CaMoN2 (Pmmn)
functional: HLE17
theoretical band gap: 0.00 eV

CuAl2-type In2Ag, +1.5% uniaxial strain along [001]
functional: HSE06 hybrid DFT
theoretical band gap: 0.00 eV
observed: unstrained In2Ag (C16, I4/mcm): band gap 0 eV (a metal, no gap)

tetragonal Al4CuCo5 (P4/mmm), at 2.5 GPa
functional: DFT (PBEsol)
theoretical band gap: 0.00 eV

CrN2 (P63/mmc)
functional: DFT-LDA
theoretical band gap: 0.86 eV

monoclinic Ga2LaAg3O6 (C2/m), -2% uniaxial strain along [100]
functional: HSE06 hybrid DFT
theoretical band gap: 2.27 eV

hexagonal AgBaSb (P-6m2)
functional: WC
remark: doubtful: the gap is so narrow that the bands may be crossed or inverted
theoretical band gap: 0.06 eV

hexagonal Ag3Ir2Sc3 (P-62m)
functional: HSE06 hybrid DFT
theoretical band gap: 0.00 eV

Hf2Ta6SiGe3 (C2)
functional: DFT (PBEsol)
theoretical band gap: 0.00 eV

rhombohedral InLaSe3 (R3m)
functional: HSEsol
theoretical band gap: 1.20 eV

rhombohedral SnPAs2 (R3m)
functional: BEEF-vdW
theoretical band gap: 0.00 eV

Sr2NiWO6 (I4/m), -2% uniaxial strain along [001]
functional: DFT (PBEsol)
theoretical band gap: 0.57 eV
observed: unstrained Sr2NiWO6 (I4/m): band gap 3.3 eV (powder, UV-vis diffuse reflectance)

tetragonal Al2CuCoAg2Ti2 (P-4m2), on the lattice of Ti2Rh2CoCuAl2
functional: PBEsol+DMFT
theoretical band gap: 0.00 eV

trigonal Ni8Co2MnFe (P-31m)
functional: HSE06 hybrid DFT
theoretical band gap: 0.00 eV

orthorhombic Al3Cu3MoNb (Pmm2), +2.4% uniaxial strain along [001], other dimensions held
functional: DFT (PBEsol)
theoretical band gap: 0.00 eV

triclinic ordered MgAs0.5P3.5 (P1), -3% uniaxial strain along [001], other dimensions held
functional: TPSS
theoretical band gap: 0.36 eV

HfZrSeO5 (Pm), -1% uniaxial strain along [010]
functional: MVS
theoretical band gap: 1.35 eV

Sc2PtPdGa2 (P-6m2), on the lattice of Ti2PtPdGa2
functional: PBEsol+DMFT
theoretical band gap: 0.00 eV

cubic GaNiW6 (Pm-3), +1.2% biaxial strain in the (110) plane
functional: OFR2
theoretical band gap: 0.00 eV

monoclinic ordered Sn0.25Ge0.75O2 (C2/m), +2% uniaxial strain along [100]
functional: GW (G0W0@PBE)
theoretical band gap: 3.11 eV

hexagonal ScF3 (P63/mmc), on the lattice of YF3
functional: WC
theoretical band gap: 4.03 eV

ZrNiGe (Pnma), +1% uniaxial strain along [100]
functional: DFT (PBEsol)
theoretical band gap: 0.00 eV

rhombohedral ordered In0.4Ga0.6P0.4Sb0.6 (R3m)
functional: DFT (PBEsol)
theoretical band gap: 0.00 eV

Y2C electride (R-3m), +5.4% shear strain between [0001] and [11-20]
functional: r2SCAN meta-GGA
theoretical band gap: 0.00 eV
observed: unstrained Y2C (R-3m): band gap 0 eV (metallic, no gap)

hexagonal ordered Hf1.5Ti0.5BiAs (P-6m2)
functional: HSE06 hybrid DFT
theoretical band gap: 0.00 eV